Computed values

- Nb3Cr2Ru (P4/mmm, No. 123): r2SCAN ρ × λ (worst axis) 15.2 ×10⁻¹⁶ Ω m², current spin polarisation P -12 %
- ScMnPt6 (P4/mmm): r2SCAN mean Bader effective charge Q_B of Sc 1.72 e, mean Bader effective charge Q_B of Mn 1.12 e, mean Bader effective charge Q_B of Pt -0.47 e
- Sc2Zr5Al (Amm2, No. 38): r2SCAN bare intraband plasma frequency ħω_p 2.00 eV, lowest plasmon energy ħω_pl 15.20 eV, localized surface plasmon resonance quality factor −ε_1/ε_2 at 633 nm 0.18, percentage of solar radiation absorbed by an opaque slab 38 %, visible light transmittance of a 10 nm film 21 %, width of the energy range where the principal components of Re ε differ in sign 0.00 eV
- Cu5Au7 (C2/m, No. 12): r2SCAN heat of formation -0.02 eV/atom
- Zr4TiNi (P4/mcc, No. 124): r2SCAN total magnetic moment per atom 0.18 μB per atom
- AcPuO4(OH)2 (P-1, No. 2): r2SCAN+U heat of formation -2.35 eV/atom
- Cs2Li2SrF7 (C2/m, No. 12): r2SCAN atomic volume 15.3 Å³ per atom
- Hf10Ga6N (P-31m): r2SCAN shortest Hf–N distance 2.30 angstrom, shortest Hf–Ga distance 2.75 angstrom
- Pd12Ga3Al (P4/mmm): r2SCAN ρ × λ (worst axis) 11.8 ×10⁻¹⁶ Ω m²
- Rb2OsF6 (P-3m1, No. 164): r2SCAN heat of formation -2.53 eV/atom
- ZrRuGa5 (P4/mmm, No. 123): r2SCAN ρ × λ (worst axis) 17.0 ×10⁻¹⁶ Ω m²
- Zn4B6O12Se (I-43m, No. 217): HSE06 theoretical direct gap E_g^dir 6.20 eV, theoretical fundamental gap including spin–orbit effects 6.15 eV [experimental value: band gap = 4.42 eV (optical)]